Crystal	Symmetry	Theory	V/N [Å^3/atom]	observed
NiO (nickel oxide)	P42/mnm	PBEsol	11	NiO (Fm-3m): volume 9.11 Å³/atom (diffraction)